Sb2Te3 (R-3m), sheet, 2 layers by PBE+D3(BJ) → energy of cleavage 0.48 J m⁻²
MoPt, (100) film, t_film ≈ 11 Å, surface ∥ parent {0001}_hex, Ti replacing the outermost Mo by BLYP → WF 3.83 eV
CsCl-type LaHg (Pm-3m) by GGA-PBE → Drude ħω_p (rms average over x, y and z) 4.506 eV, orientationally averaged ρλ figure of merit 11.03 10⁻¹⁶ Ω m²
Y2Ga2AlN5 (Cm, #8) by PET-OMAD-S (machine-learned potential) → cell volume per atom 11.9 Å^3/atom
chromium diboride (CrB2), (11-20) film, ~7 Å thick, outermost Cr replaced by W by r²SCAN → mean density of states in a window of roughly ±0.2 eV centred on EF 0.363 states/eV per atom, DOS spin polarization near EF 39.14 %, largest atomic spin magnetic moment 1.877 μB
manganese(II) sulfide (MnS) (R-3m, #166), neutral C in an interstitial position, Mn-rich environment, 28 atoms per supercell by rSCAN (remark: doubtful: it includes the strain energy of another functional's geometry) → defect formation enthalpy ΔHf 4.17 eV
B1 magnesium oxide, (001) surface, film 12.6 angstroms in thickness by r²SCAN+rVV10 → valence band maximum below the vacuum level 5.46 eV [observed: MgO (Fm-3m): ionisation energy = 6.7 eV (MIES)]
Ga4AlP5 (Cm) by HSE06@PBE → calculated largest energy gap near the Fermi level 2.329 eV, calculated energy separation between the highest filled and lowest empty states 2.329 eV
hafnium titanate (HfTiO4) (C2/m, #12) by r²SCAN+rVV10 → formation enthalpy -3.55 eV/atom [observed: HfTiO4 (orthorhombic alpha-PbO2 type, disordered, Pbcn): formation enthalpy = -2034 kJ/mol (powder, 298 K, oxide-melt solution calorimetry with tabulated oxide enthalpies)]
NaBi, (110) film, t_film ≈ 7 Å, surface ∥ parent {100}_cubic, outermost Na → Pb by GGA-PBE → WF 3.93 eV
InGa3Al2As6 (Pm, #6) by GFN1-xTB (tight binding) → cell volume per atom 23.4 Å^3/atom
Mg2AsI (R3m, #160), (11-20) surface, film 4.4 angstroms in thickness by GGA-PBE → conduction band minimum below the vacuum level 3.33 eV
Ta2O5 (Pmmn), (010) surface, 19.7 Å film by LDA → calculated direct band gap 1.851 eV [observed: bulk Ta2O5 (Amm2): band gap = 4.0 eV (powder, diffuse reflectance)]
MgZnSnGeO6 (R3), Ag substituting for Mg, 1 in 4 by GGA-PBEsol → substitutional energy 6.75 eV
ZrAlC2 (P4/mmm, #123), (110) surface, film 6.8 angstroms in thickness by LDA → mean density of states in a window of roughly ±0.2 eV centred on EF 0.550 states/eV per atom
Al2Ga3As5 (Cm, #8), Ge-on-Al substitution (site 2 of 2), substituted fraction x = 1/6 by GGA-PBE → cell length a 7.102 Å, lattice constant b 4.099 Å, unit-cell edge length c 16.73 Å, mean dopant–neighbour distance over the 4 closest atoms 2.544 Å, relative variation of the volume per atom 1.285 %
CuInSnO4 (Imma) by LDA → calculated energy gap 0.00 eV
CoAl6 (I4/mmm) by GGA-PBEsol → cell length a 2.782 Å, unit-cell edge length c 26.74 Å, theoretical density 3.545 g/cc, average nearest-neighbor distance 2.640 Å, shortest interatomic distance d_min 2.452 Å
WMoSe4 (Pmma, #51), sheet, thickness of 2 layers by LDA → valence band maximum below the vacuum level 5.31 eV
SnC (R3m) by LDA → calculated largest energy gap near the Fermi level 0.705 eV, calculated energy separation between the highest filled and lowest empty states 0.705 eV
FePt2Ni (P4/mmm, #123), (110) surface, film 7.7 angstroms in thickness by GGA-PBE → net spin moment 1.11 μB/atom
Nb4CN2 (I-4m2, #119) by GGA-PBEsol → cell volume per atom 11.9 Å^3/atom
Y2Si3N4O3 melilite by HSE06 → calculated energy gap 4.12 eV
cubic SrTiO3 (Pm-3m), neutral O vacancy, 40-atom cell, from the pure elements by GGA-PBE (remark: doubtful: it includes the strain energy of another functional's geometry) → defect formation enthalpy ΔHf 5.29 eV
Ni2B (I4/mcm), (101) surface, 8.0 Å film by WC (remark: doubtful: it includes the strain energy of another functional's geometry) → surface energy γ 2.60 J m⁻²
ZrRuO4 (Cmmm, #65), Nb-on-Ru substitution, substituted fraction x = 1/4 by PET-OMat-S (machine-learned potential) → substitutional energy -5.06 eV
beta′-molybdenum(VI) oxide (P2_1/c, #14), neutral O interstitial, Mo-rich environment, 32 atoms per supercell by LDA (remark: doubtful: it includes the strain energy of another functional's geometry) → defect formation enthalpy ΔHf 3.88 eV
WC-type tantalum nitride, (11-20) surface, film 10.3 angstroms in thickness by GGA-PBE → mean density of states in a window of roughly ±0.2 eV centred on EF 0.442 states/eV per atom
MgCdZnO3 (P3m1, #156), neutral antisite Cd on the Mg sublattice, supercell of 24 atoms by HSE06@PBE → calculated largest energy gap near the Fermi level 1.788 eV, calculated energy separation between the highest filled and lowest empty states 1.788 eV
MgZn2S3 (P3m1, #156), (11-20) surface, film 7.7 angstroms in thickness by HSE06 → conduction band minimum below the vacuum level 2.96 eV
Ca2FeO3Cl (P4/nmm, #129), sheet, thickness of 2 layers by r²SCAN+rVV10 → net spin moment 0.67 μB/atom
B2 NiMn (Pm-3m), (110) surface, 8.1 Å film by revPBE → WF 4.27 eV